{"compound": "Hf₃Pt₁₂Zn", "space_group": "P4/mmm", "method": "DFT-r2SCAN", "unscreened plasma energy of free electrons [eV]": 2.95, "least unscreened plasma energy over polarisations [eV]": 2.47, "sunlight absorbed by an opaque piece [%]": 44, "daylight through a 10 nm film [%]": 12, "width of hyperbolic range [eV]": 0.00, "mean interband ε2 from 800 to 2500 nm": 21}
{"compound": "Sr₄IrPd", "space_group": "C2/c", "method": "DFT-r2SCAN", "field gradient Vzz (Pd) [×10²¹ V/m²]": 2.80, "field gradient's asymmetry (Pd)": 0.94, "quadrupole coupling size (Pd) [MHz]": 44.7, "highest NQR line (Pd) [MHz]": 11.9}
{"compound": "HgAl2S4", "space_group": "Fd-3m", "method": "r2SCAN shifted to the HSE06 gap", "direct absorption at 589 nm [per μm]": 0.00, "efficiency of an ideal solar cell 0.5 μm thick by direct absorption [%]": 13.9}
{"compound": "MgCr4S8", "space_group": "R3m", "method": "DFT-r2SCAN", "field gradient Vzz (Mg) [×10²¹ V/m²]": -0.26, "field gradient's asymmetry (Mg)": 0.00, "quadrupole coupling size (Mg) [MHz]": 1.24, "highest NQR line (Mg) [MHz]": 0.371}
{"compound": "C₃H₄ON₂S", "space_group": "P1̄", "method": "r2SCAN+rVV10 shifted to the HSE06 gap", "refractive index at 589 nm (at 37° from a)": 1.62, "refractive index at 589 nm (at 47° from b)": 1.87, "refractive index at 589 nm (at 43° from b)": 2.23}
{"compound": "LaRh(BO₃)₂", "space_group": "R3̄", "method": "DFT-HSE06", "calculated least direct gap [eV]": 3.98, "calculated band gap with spin-orbit coupling [eV]": 3.79}
{"compound": "Er₆Zn₂₃Ge", "space_group": "Fm3̄m", "method": "DFT-r2SCAN", "reflectance (450 nm) [%]": 55, "reflectance (550 nm) [%]": 59, "reflectance (633 nm) [%]": 60, "reflectance (650 nm) [%]": 60}
{"compound": "Cr₂MnC", "space_group": "Cmcm", "method": "DFT-r2SCAN", "calculated band gap [eV]": 0.00}
{"compound": "Ho4TiO4Se4", "space_group": "C2/m", "method": "DFT-r2SCAN", "nearest neighbours (Ti–O) [Å]": 1.90, "nearest neighbours (Ho–O) [Å]": 2.20, "nearest neighbours (Ti–Se) [Å]": 2.62, "nearest neighbours (Ho–Se) [Å]": 3.00}
{"compound": "Cu₂ZrTeS₂", "space_group": "C2/m", "method": "DFT-r2SCAN", "energy above hull [meV/atom]": 79, "cohesive energy [eV/atom]": 4.47, "density [g/cm³]": 5.36, "formation energy with spin-orbit coupling [eV/atom]": -0.856}
{"compound": "ErPdSi", "space_group": "Pmmn", "method": "DFT-r2SCAN", "absorption of a small sphere in water (400 to 700 nm) [μm²/μm³]": 15, "absorption of a small sphere in water (700 to 1350 nm) [μm²/μm³]": 6.8}
{"compound": "BaZn₃Ge₂", "space_group": "C2/m", "method": "DFT-r2SCAN", "resistivity times mean free path along worst axis [×10⁻¹⁶ Ω m²]": 61.2}
{"compound": "La3Fe13B2", "space_group": "P6/mmm", "method": "DFT-r2SCAN", "energy of formation [eV/atom]": 0.02}
{"compound": "Zr₃Rh₇Si₄", "space_group": "C2/m", "method": "DFT-r2SCAN", "electrons per atom (filled shells, Zr 4d)": 2.9, "band centre from the Fermi level (filled shells, Zr 4d) [eV]": -2.81, "electrons per atom (filled shells, Rh 4d)": 8.3, "band centre from the Fermi level (filled shells, Rh 4d) [eV]": -3.22, "electrons per atom (filled shells, Si 3p)": 2.8, "band centre from the Fermi level (filled shells, Si 3p) [eV]": -4.17}
{"compound": "NbS₂BrCl", "space_group": "P1̄", "method": "r2SCAN+rVV10", "elastic constant (C24) [GPa]": 0.0, "elastic constant (C25) [GPa]": -0.1, "elastic constant (C26) [GPa]": -12.0, "elastic constant (C34) [GPa]": -0.3, "elastic constant (C35) [GPa]": -0.4, "elastic constant (C36) [GPa]": -1.2}
{"compound": "CsYCuBr₅", "space_group": "C2/c", "method": "r2SCAN+rVV10", "electron density of states mass [m_e]": 0.84, "effective density of conduction states at 300 K [per cm³]": 1.9e+19, "distance to the next conduction band [eV]": 0.33, "hole mass [m_e]": 5.6, "hole density of states mass [m_e]": 7.6, "effective density of valence states at 300 K [per cm³]": 5.2e+20}
{"compound": "MgNbPd6", "space_group": "P4/mmm", "method": "DFT-r2SCAN", "states at the Fermi level per eV per atom of its element (Nb 4d)": 0.47, "states at the Fermi level per eV per atom of its element (Pd 4d)": 0.29}
{"compound": "Ta4BC2", "space_group": "Cmcm", "method": "DFT-r2SCAN", "field gradient Vzz (B) [×10²¹ V/m²]": 0.89, "field gradient's asymmetry (B)": 0.60, "quadrupole coupling size (B) [MHz]": 0.875, "highest NQR line (B) [MHz]": 0.463, "field gradient Vzz (C) [×10²¹ V/m²]": -0.82, "field gradient's asymmetry (C)": 0.16}
{"compound": "C4H6O2N2", "space_group": "P21/c", "method": "r2SCAN+rVV10", "volume [Å³/atom]": 7.9, "experiment": "volume = 8.81 Å³/atom (293 K, diffraction)"}
{"compound": "K3CaIr2O9", "space_group": "P63/mmc", "method": "DFT-r2SCAN", "sizes of spin moments (with spin-orbit coupling, Ir) [μB]": 0.74}
{"compound": "x-dicalcium silicate", "method": "DFT-r2SCAN", "mean Bader charge (Ca) [e]": 1.62, "mean Bader charge (Si) [e]": 3.29, "mean Bader charge (O) [e]": -1.63}
{"compound": "Sc₂InAl", "space_group": "P4/mmm", "method": "DFT-r2SCAN", "mean Bader basin volume (Sc) [Å³]": 13.3, "mean Bader basin volume (In) [Å³]": 29.5, "mean Bader basin volume (Al) [Å³]": 27.0}
{"compound": "Cu₂TiSe₃", "space_group": "C2/m", "method": "DFT-r2SCAN", "mean electron mass [m_e]": 1.20}
{"compound": "Sr₂GdRuO₆", "space_group": "I4/m", "method": "DFT-r2SCAN", "net moment [μB/atom]": 0.00}
{"compound": "Sc3SiC", "space_group": "Cmcm", "method": "DFT-r2SCAN", "site moments (Si) [μB]": -0.04}
{"compound": "Li₄Th₃Si₄", "space_group": "Immm", "method": "DFT-r2SCAN", "nearest neighbours (Si–Si) [Å]": 2.43, "nearest neighbours (Li–Li) [Å]": 2.51, "nearest neighbours (Li–Si) [Å]": 2.62, "nearest neighbours (Th–Si) [Å]": 3.09, "nearest neighbours (Li–Th) [Å]": 3.11}
{"compound": "La₂MgPd₃Sn₄", "space_group": "P4̄m2", "method": "DFT-r2SCAN", "elastic constant (C11) [GPa]": 131, "elastic constant (C12) [GPa]": 47.3, "elastic constant (C13) [GPa]": 77.9, "elastic constant (C33) [GPa]": 119, "elastic constant (C44) [GPa]": 34.2, "elastic constant (C66) [GPa]": 33.9}
{"compound": "TiCrMn₂", "space_group": "P4/mmm", "method": "DFT-r2SCAN", "interband ε2 (0.5 eV)": 36, "interband ε2 (0.75 eV)": 25, "interband ε2 (1 eV)": 18, "interband ε2 (1.25 eV)": 20, "interband ε2 (1.5 eV)": 15, "interband ε2 (2 eV)": 13}
{"compound": "MgAg₁₄Sb", "space_group": "Amm2", "method": "DFT-r2SCAN", "states at Fermi level with spin-orbit coupling [per eV per atom]": 0.25}
{"compound": "palladium monotelluride", "space_group": "R3̄m", "method": "r2SCAN+rVV10", "field gradient Vzz (Pd) [×10²¹ V/m²]": 0.54, "field gradient's asymmetry (Pd)": 0.00, "quadrupole coupling size (Pd) [MHz]": 8.65, "highest NQR line (Pd) [MHz]": 2.59, "field gradient Vzz (Te) [×10²¹ V/m²]": -3.78, "field gradient's asymmetry (Te)": 0.00}
{"compound": "ScMnAu₄", "space_group": "P4/mmm", "method": "DFT-r2SCAN", "largest spin moment within a sphere [μB]": 4.21}
{"compound": "LaAl11", "space_group": "I41/amd", "method": "DFT-r2SCAN", "colour CIELAB (L*)": 93, "colour CIELAB (a*)": 1, "colour CIELAB (b*)": 1, "colour CIELAB (C*)": 2}